indium nitride (In2N) (No. 166) by rVV10 -> volume 18.6 Å³/atom
MgZr3Zn2NiAl2 (No. 38) by DFT-PBEsol -> volume 16.9 Å³/atom
NbNi3Al4 intermetallic (No. 6) by HSE12+SOC -> volume 13.2 Å³/atom
sodium magnesium antimonide (NaMg4Sb3) (No. 123), pressure: 2 GPa by DFT-r2SCAN -> volume 27.6 Å³/atom
copper titanium arsenide (Cu2TiAs2) (No. 164) by r2SCAN+D3(BJ)+SOC -> volume 15.6 Å³/atom
strontium titanium antimonide (SrTiSb) (No. 139) by OFR2 -> volume 26.9 Å³/atom
zinc sulfide (No. 186), pressure: 10 GPa by DFT-PBEsol -> volume 17.4 Å³/atom; vs expt.: ZnS (8-layer polytype, P63mc) at ambient pressure: volume 19.71 Å³/atom (diffraction)
Zr3Ag2AuAl3 (P-62m) by DFT-PBEsol -> volume 18.3 Å³/atom
indium aluminum nitride (InAl3N4) (No. 156), under biaxial strain of +2.4% in the (0001) plane by DFT-r2SCAN -> volume 12.0 Å³/atom
vanadium molybdenum carbide (V4MoC4) (No. 87) by PET-MAD-S 1.6 (machine-learned potential) -> volume 10.1 Å³/atom
InGa3P3Sb (No. 156) by DFT-PBEsol -> volume 23.4 Å³/atom
Cu3Au-type NbIr3 by AM05 -> volume 14.6 Å³/atom; vs expt.: volume 14.72 Å³/atom (diffraction)
Ga2Al2B3As7 (I-4m2) by DFT (LDA) -> volume 18.1 Å³/atom
magnesium zinc selenide (MgZn2Se3) (No. 36) by SevenNet-l3i5 (machine-learned potential) -> volume 24.8 Å³/atom
K2HfTeO6 (No. 225) by DFT-r2SCAN -> volume 12.8 Å³/atom
cubic CaZrF6 (Fm-3m) by PET-MAD-S 1.6 (machine-learned potential) -> volume 19.4 Å³/atom
Rb2ClBr (No. 123) by DFT-r2SCAN -> volume 39.0 Å³/atom
HfAu5Al4 intermetallic (No. 123) by DFT-r2SCAN -> volume 16.7 Å³/atom
indium gallium aluminum antimonide (InGa4Al3Sb8) (No. 160) by DFT-HSE06 -> volume 29.8 Å³/atom
SrLaAuSTe2 (No. 63), under biaxial strain of +0.8% in the (001) plane by r2SCAN+rVV10 -> volume 29.2 Å³/atom
lithium azide (No. 166) by mBEEF -> volume 11.1 Å³/atom
lanthanum aluminum sulfide (LaAlS2) (No. 31) by DFT-r2SCAN -> volume 21.9 Å³/atom
Zn4TeSeCl4 (No. 12) by rVV10 -> volume 23.3 Å³/atom
silver tetrachloroaurate (No. 15), under biaxial strain of +2% in the (001) plane by rVV10 -> volume 24.8 Å³/atom; vs expt.: unstrained AgAuCl4 (C2/c): volume 24.88 Å³/atom (diffraction)